First-principles data

Task: estimate the r²SCAN result for a neutral Pd vacancy (site 1 of 4) in La3Pd8Cu in Cm (36-atom cell).
Answer: DOS within ~0.4 eV of EF 0.406 states/eV per atom

Q: What does HSE12 give for Co3Ag2PdSb6 in R-3 (remark: doubtful: the run may have ended in a false, metastable or unconverged electronic or spin state)?
A: The DOS within ~0.4 eV of EF is 0.334 states/eV per atom and the energy relative to the composition-weighted average of CoPdSb₂ and CoAgSb₂ in their P-3m1 forms is 3.205 meV atom⁻¹.

Q: What does r2SCAN+rVV10 give for Sr₂LaFe₃O₉ (strontium lanthanum iron oxide) in P-3m1?
A: The DOS within ~0.4 eV of EF is 0.218 states/eV per atom, the degree of spin polarisation around EF is -13.80 % and the largest single-site spin moment (m_max) is 3.370 Bohr magnetons.
In the lab, Sr2LaFe3O9 (P-3c1) shows an ordered moment of 3.28 μB (for Fe, 5 K, neutron powder diffraction).

Q: What does rVV10 give for TiSn₃S₄Se₄ in Pm?
A: The DOS within ~0.4 eV of EF is 0.306 states/eV per atom.

Q: What does r²SCAN give for Ti substituting for Nb in LaNb2Fe9 in C2/m (1 in 6) (remark: doubtful)?
A: The DOS within ~0.4 eV of EF is 0.733 states/eV per atom, the degree of spin polarisation around EF is -14.81 %, the total spin magnetic moment of the cell is 55.46 Bohr magnetons and the largest single-site spin moment (m_max) is 2.712 Bohr magnetons.

Task: estimate the r²SCAN result for Sc-site Lu in L21 ScCu₂Ga (1 of 8 replaced).
Answer: DOS within ~0.4 eV of EF 0.325 states/eV per atom

Q: What does r²SCAN give for neutral Au on the Ga site (site 2 of 3) in La-Ir-Au-Ga compound La₂IrAu₃Ga₄ in P-4m2 (30-atom host supercell)?
A: The DOS within ~0.4 eV of EF is 0.530 states/eV per atom.

Task: estimate the r²SCAN result for Lu substituting for Ti in Ti3Sn in Pm-3m (1 in 24).
Answer: DOS within ~0.4 eV of EF 1.319 states/eV per atom

Q: What does r²SCAN give for Si-site As (site 5 of 8) in GeSi₈C in Imm2 (1 of 40 replaced)?
A: The DOS within ~0.4 eV of EF is 0.128 states/eV per atom.

Task: estimate the r²SCAN result for neutral Mg on the Ga site (14-fold site) in Mg-Ru-Fe-Ga compound MgRu₄FeGa₂ in P4/mmm (32-atom host supercell) (remark: not the ground state).
Answer: DOS within ~0.4 eV of EF 0.809 states/eV per atom, degree of spin polarisation around EF 17.22 %, total spin magnetic moment of the cell 8.502 Bohr magnetons and largest single-site spin moment (m_max) 2.692 Bohr magnetons

Task: estimate the PBEsol+SOC result for the Co-Pd-Ni compound Co₅Pd₄Ni in P3m1.
Answer: DOS within ~0.4 eV of EF 1.111 states/eV per atom, largest single-site spin moment (m_max) 1.966 Bohr magnetons and largest orbital moment magnitude on any atom 0.105 Bohr magnetons

Q: What does r²SCAN give for substitutional Re in nickel (Ni) in Fm-3m (1 of 27 replaced)?
A: The DOS within ~0.4 eV of EF is 1.177 states/eV per atom, the degree of spin polarisation around EF is -61.84 %, the total spin magnetic moment of the cell is 16.55 Bohr magnetons and the largest single-site spin moment (m_max) is 0.839 Bohr magnetons.

Task: estimate the r2SCAN+SOC result for HfPtGe (hafnium platinum germanide) in P31m (remark: doubtful: the cell's symmetry or starting geometry may have kept it from a lower structure).
Answer: DOS within ~0.4 eV of EF 0.355 states/eV per atom

Q: What does r2SCAN+rVV10 give for the Zr-Ru-Pd compound Zr₂RuPd in P4/mmm?
A: The DOS within ~0.4 eV of EF is 0.792 states/eV per atom.

Task: estimate the LDA result for Sn substituting for Si in Co2AlSi2 in P-3m1 (1 in 18).
Answer: DOS within ~0.4 eV of EF 0.338 states/eV per atom

Task: estimate the MS-B86bl result for Hf-site Nb in Hf-Cr-Al compound HfCr₂Al₅ in C2/m (1 of 4 replaced).
Answer: DOS within ~0.4 eV of EF 0.438 states/eV per atom, degree of spin polarisation around EF -20.29 %, total spin magnetic moment of the cell 25.32 Bohr magnetons and largest single-site spin moment (m_max) 3.145 Bohr magnetons